Within PET-OMat-S (machine-learned potential), TiPdPt2Si3Ge (Pm, no. 6) (-1.5% uniaxial strain along [001]) is found to have a volume per atom of 15.8 Å3/atom.
Within DFT-PBEsol, TiBiRu2O6 (R3, no. 146) is found to have a volume per atom of 11.5 Å3/atom.
Within r2SCAN+D3(BJ), InBAsSb (R3m, no. 160) is found to have a volume per atom of 21.3 Å3/atom.
FeCoB2 (Pmc2_1, no. 26) was studied in DFT-PBE, where its volume per atom equals 7.9 Å3/atom.
V8CO (P4/mmm) (at 6 GPa) was studied in DFT-PBE, where its volume per atom equals 12.0 Å3/atom.
Within SevenNet-l3i5+D3(BJ) (machine-learned potential), zavaritskite (bismuth oxyfluoride) is found to have a volume per atom of 14.6 Å3/atom. In the lab, BiOF (P4/nmm) shows a volume of 14.66 Å³/atom (diffraction).
cubic cesium lead fluoride was studied in MACE-MPA-0 (machine-learned potential), where its volume per atom equals 23.7 Å3/atom. When it is measured, the volume is 21.77 Å³/atom (diffraction).
Within DFT-PBE, potassium hexabromoselenate (Fm-3m, no. 225) is found to have a volume per atom of 33.8 Å3/atom. Experimentally, it has a volume of 30.91 Å³/atom (diffraction).
GaAl2P3 (C222, no. 21) (-2% biaxial strain in the (010) plane) was studied in PET-MAD-S 1.6+D3(BJ) (machine-learned potential), where its volume per atom equals 19.7 Å3/atom.
Within MACE-MPA-0 (machine-learned potential), ScInGaAlO6 (R3, no. 146) is found to have a volume per atom of 10.9 Å3/atom.
Within DFT-PBE, B2 YRh (Pm-3m, no. 221) (at 8 GPa) is found to have a volume per atom of 19.0 Å3/atom. Experimentally, YRh (Pm-3m) at ambient pressure has a volume of 19.77 Å³/atom (diffraction).
In3AlGa2S3Se3 (Cm) was studied in DFT (LDA), where its volume per atom equals 24.3 Å3/atom.
Within DFT-PBEsol, ordered Sr0.5Ca0.5TaO3 (P4/mmm, no. 123) (at 8 GPa) is found to have a volume per atom of 12.4 Å3/atom.
ordered Mg0.25Zn0.75O (Pmm2, no. 25) (-1.6% uniaxial strain along [100]) was studied in PET-OMat-S+D3(BJ) (machine-learned potential), where its volume per atom equals 12.0 Å3/atom.
Within PBE+U, FeB2O4 (C2/c) is found to have a volume per atom of 8.4 Å3/atom.
Within MACE-MPA-0 (machine-learned potential), TiWRu2 (P4/mmm, no. 123) is found to have a volume per atom of 14.5 Å3/atom.